| Crystal | Symmetry | Case | Theory | Result | experimental value |
|---|---|---|---|---|---|
| beta-Mn2V2O7 | C2/m | -2.4% uniaxial strain along [010] | vdW-DF | maximum site-projected spin moment 4.380 μB; E<sub>strained</sub> − E<sub>unstrained</sub> 1.764 meV/atom; tension-positive uniaxial stress -1.773 GPa | unstrained Mn2V2O7 (alpha, triclinic, P-1): ordered moment 5.19 μB (single crystal, for Mn, 4 K, single-crystal neutron diffraction refinement) |
| AlFeO<sub>6</sub>Sc<sub>2</sub> | No. 146 | - | DFT (PBEsol) | maximum site-projected spin moment 3.951 μB; directionally averaged hole effective mass (harmonic mean) 2.389 m_0 | - |